GGA-PBEsol gives the thallium iron selenide Tl2FeSe2 [Ibam, No. 72] (on the lattice of K2FeSe2) a total magnetic moment per atom of 0.80 Bohr magnetons per atom. HSE predicts that CrPt9Ag2 [P4/mmm] (spins ferromagnetic) has a DOS within ~0.4 eV of E_F of 0.609 states/eV per atom, a near-E_F spin polarization of 6.65 % and a largest atomic spin magnetic moment of 3.210 μB. r²SCAN+rVV10 predicts that HfSSe [P63mc, No. 186] (+1.5% uniaxial strain along [1-100], other dimensions held) has an average nearest-neighbor distance of 2.583 Å, a shortest Se–neighbor distance in the first coordination shell of 2.668 Å and a longest Se bond length in the first coordination shell of 2.682 Å. BLYP predicts that Ca2GeS3 [C2/c] has a calculated band gap of 2.39 eV. HSE06+D3 gives C4H10Cl2N10Zn [C2/c, No. 15] a shortest Cl–neighbor distance in the first coordination shell of 2.276 Å and a longest Cl bond length in the first coordination shell of 2.637 Å. HSEsol+SOC gives NbMo5 intermetallic [Cmmm, No. 65] a volume per atom of 15.5 Å³/atom. MACE-MPA-0 (machine-learned potential) predicts that CoFe intermetallic [R-3m, No. 166] has a volume per atom of 11.6 Å³/atom. Measurements on CoFe (Pm-3m) find a volume of 11.66 Å³/atom (diffraction). BEEF-vdW predicts that the tantalum tungsten nitride Ta5W3N6 [C2/m, No. 12] has a DOS within ~0.4 eV of E_F of 0.408 states/eV per atom.